compound; space group; case; expt.; method; result
Ga2O3; C2/m; -; Ga2O3 (β, C2/m): band gap = 4.8 eV (298 K); HSE06 hybrid DFT; calculated energy band gap 2.9 eV
Nb3TiC2Ge2; P3m1; -; -; r²SCAN+SOC; mean atomic volume 14 Å3/atom
Sr3MoO6; P2_1/c; (100) plane strained biaxially by -2%; -; r2SCAN meta-GGA; effective mass of electrons 1.08 m0
dimorphite (As4S3); Pnma; -; -; rev-vdW-DF2; effective mass of electrons 0.81 m0
TaPd2; Immm; -; volume = 15.36 Å³/atom (diffraction); HSE06 hybrid DFT; mean atomic volume 16 Å3/atom
zinc-blende MgSe; F-43m; -; -; PET-MAD-S 1.6 (machine-learned potential); mean atomic volume 26 Å3/atom
Ta2MoGe2Si4; C2; at a pressure of 12 GPa; -; mBEEF; calculated energy band gap 0.0 eV
UPdCu4; F-43m; -; -; HSE06 hybrid DFT; calculated energy band gap 0.5 eV